Within LDA (VWN), SiGeO4 (space group Cmmm, orthorhombic) is found to have a theoretical bandgap of 3.01 eV.
Within HSE06@PBE, demicheleite-(Br) (BiSBr) (-4.5% biaxial strain in the (100) plane) is found to have a theoretical bandgap of 2.37 eV. Experimentally, unstrained BiSBr (Pnma) has a band gap of 1.95 eV (experimental value quoted from Springer Materials).
A sheet of BiSb5S9 was studied in WC, where its theoretical bandgap equals 0.65 eV.
ZnSiN2 (space group P3m1, trigonal) (+1.6% uniaxial strain along [1-100]) was studied in r²SCAN, where its theoretical bandgap equals 1.02 eV.
rutile SnO2 (space group P4_2/mnm, tetragonal) was studied in GW (G0W0@LDA), where its theoretical bandgap equals 2.26 eV. When it is measured, the band gap is 3.5 eV (approximate).
Within WC, InGaZnO4 (space group R3m, rhombohedral) is found to have a theoretical bandgap of 1.02 eV. Experimentally, InGaZnO4 (R-3m) has a band gap of 3.27 eV (powder, optical gap).
W2Rh3Co3 (space group Amm2, orthorhombic) (+3% uniaxial strain along [001]) was studied in AM05, where its theoretical bandgap equals 0.00 eV.
Within GGA-PBE, Ta2CrC3 (space group Immm, orthorhombic) (-1% biaxial strain in the (001) plane) is found to have a theoretical bandgap of 0.00 eV.